Calculated properties

When γ-CuTi [#129] (-1.2% equibiaxial strain in (100)) is calculated with DFT-PBEsol, the volume is 13.7 A^3/atom. Experiment gives unstrained CuTi (P4/nmm) a volume of 14.22 Å³/atom (diffraction).
When K$_2$Na$_4$Rb$_2$SSe$_3$ [#107] is calculated with DFT-r2SCAN, the volume is 29.3 A^3/atom.